At the HSE06 level, Hg₂P₂O₇·2H₂O [#2] shows a calculated minimum direct band gap of 3.81 eV. At the HSE06 level, Nd₂Ti₃O₈Cl₂ [#60] (remark: 4f levels left out) shows a calculated minimum direct band gap of 4.66 eV. At the HSE06 level, LuAsP4 [P21/m] shows a calculated minimum direct band gap of 1.14 eV and a calculated fundamental gap including spin–orbit effects of 0.75 eV. According to HSE06, Rb₂LiNbSe₄ [#70] has a calculated minimum direct band gap of 2.52 eV and a calculated fundamental gap including spin–orbit effects of 2.44 eV. At the HSE06 level, Ca₄N₂ClF [#166] shows a calculated minimum direct band gap of 3.32 eV. According to GGA-PBEsol, beta-MnO2 [P42/mnm] has a calculated minimum direct band gap of 0.34 eV. In experiments on it, the band gap is 0.25 eV (pyrolusite). At the HSE06 level, MgMnTe₂ [#115] shows a calculated minimum direct band gap of 3.26 eV, a crystal density of 4.20 g/cm^3 and a decomposition energy ΔEd (compound minus competing phases) of 0 meV/atom. At the HSE06 level, ZnAlPSe [#160] shows a calculated minimum direct band gap of 3.12 eV. At the HSE06 level, double perovskite LiLa₂SbO₆ shows a calculated minimum direct band gap of 6.34 eV, a crystal density of 6.47 g/cm^3 and a decomposition energy ΔEd (compound minus competing phases) of -4 meV/atom. According to HSE06, Ba₂MgF₆ [#139] has a calculated minimum direct band gap of 9.03 eV and a calculated fundamental gap including spin–orbit effects of 8.95 eV. According to HSE06, Ge₂Te₃ [#162] has a calculated minimum direct band gap of 1.41 eV. At the HSE06 level, Ba₂Mg₃H₁₀ [#12] shows a calculated minimum direct band gap of 4.48 eV. According to HSE06, CsVOF3 [Pbam] has a calculated minimum direct band gap of 4.34 eV. At the HSE06 level, CdGaAlTe₄ [#82] shows a calculated minimum direct band gap of 2.07 eV. According to HSE06, aluminum selenide [#9] has a calculated minimum direct band gap of 2.92 eV. Measurements on Al2Se3 (Cc) find a band gap of 3.1 eV (α, monoclinic). According to HSE06, BaAl₂GeS₆ [#1] has a calculated minimum direct band gap of 4.05 eV, a crystal density of 3.20 g/cm^3 and a decomposition energy ΔEd (compound minus competing phases) of 23 meV/atom. According to HSE06, Ti₃GeO₈ [#21] has a calculated minimum direct band gap of 3.97 eV. According to HSE06, RbTlGeS₃ [#12] has a calculated minimum direct band gap of 2.96 eV. At the HSE06 level, anhydrite III (calcium sulfate) [#180] shows a calculated minimum direct band gap of 7.60 eV. According to HSE06, Ca₂TeO₅ [#15] has a calculated minimum direct band gap of 4.54 eV. At the HSE06 level, Cu₂GaBO₄ [#82] shows a calculated minimum direct band gap of 1.74 eV. At the r²SCAN level, zinc thiogallate [#111] shows a calculated minimum direct band gap of 2.54 eV. At the HSE06 level, wurtzite zinc telluride [#186] shows a calculated minimum direct band gap of 2.35 eV. Experimentally, ZnTe (P63mc) has a band gap of 2.3 eV (nanostructure, micro-photoluminescence of single nanowires at room temperature). According to HSE06, CuPt-ordered GaAlAs₂ [#160] has a calculated minimum direct band gap of 1.77 eV.